ordered In0.25Ga0.75As0.5Sb0.5 [Cmm2] (+2% isotropic strain within the (001) plane) was studied in SevenNet-0 (machine-learned potential) (remark: without LO-TO splitting), where its highest optical phonon frequency at Γ equals 192 cm-1.
BaSrIn2O5 [Cc] was studied in DFT-PBE, where its a-axis length equals 17.36 Å, its b-axis length equals 6.175 Å, its lattice parameter c equals 5.979 Å, its density equals 5.875 g/cm3, its mean nearest-neighbour (NN) spacing equals 2.212 Å and its conventional unit-cell parameter β equals 109.5 deg.
high quartz (SiO2) (-1.2% isotropic strain within the (10-10) plane) was studied in PET-OMat-S (machine-learned potential), where its volume per atom equals 13.9 Å³ per atom. Measurements on unstrained SiO2 (P6222) find a volume of 13.23 Å³/atom (diffraction).
Within PET-OMat-S (machine-learned potential), In2Sn2Ni3 [C2/m] (remark: without LO-TO splitting) is found to have a highest optical phonon frequency at Γ of 223 cm-1.
ordered Cd0.25Zn0.75O [Amm2] (+0.5% isotropic strain within the (001) plane) was studied in PET-OMAD-S (machine-learned potential), where its volume per atom equals 12.8 Å³ per atom.
A two-dimensional structure of Ge2NI was studied in HSE06@PBE, where its calculated band gap equals 1.41 eV.
ordered Hf0.75Ti0.25N [Pm-3m] (+1.2% axial strain in the [111] direction) was studied in CHGNet 0.3.0 (machine-learned potential), where its volume per atom equals 11.2 Å³ per atom.
Within DFT (LDA), ReMoS2Te2 [P-6m2] is found to have a calculated band gap of 0.00 eV.
Ni3IrGeSi3 [Pm] was studied in DFT-PBEsol, where its N(E) within ~0.2 eV of EF equals 0.278 states/eV per atom.
wurtzite InAs was studied in DFT-PBEsol, where its volume per atom equals 28.1 Å³ per atom. Measurements on InAs (F-43m) find a volume of 27.79 Å³/atom (diffraction).
Within vdW-DF-cx, MnLaO3 [Pm-3m] is found to have a total magnetic moment per atom of 0.72 μB per atom.
Ge2SbPO [Cm] (-0.75% isotropic strain within the (100) plane) was studied in DFT (LDA), where its total energy per atom referenced to zero strain equals 0.959 meV/atom and its mean biaxial stress (tension positive) equals -0.999 GPa.
Within MACE-MPA-0 (machine-learned potential), FeCo3 [C2/m] (remark: without LO-TO splitting) is found to have a highest optical phonon frequency at Γ of 221 cm-1.
Ta2La3N3O4 [I-4m2] was studied in DFT (r2SCAN), where its volume per atom equals 14.1 Å³ per atom.
ordered Ga0.2Al0.8Sb [Imm2] (+0.75% isotropic strain within the (100) plane) was studied in HSE06@PBE (remark: doubtful: the k-mesh, or the interpolation on it, may be too coarse), where its calculated band gap equals 1.54 eV. Measurements on Ga0.2Al0.8Sb (alloy, F-43m) find a band gap of 1.49 eV (300 K, cast ingot, p-type 8.6e17 to 2.8e18 cm-3, optical).
VTi4CN4 [R3m] was studied in DFT-PBE, where its ΔEf equals -1.46 eV atom⁻¹.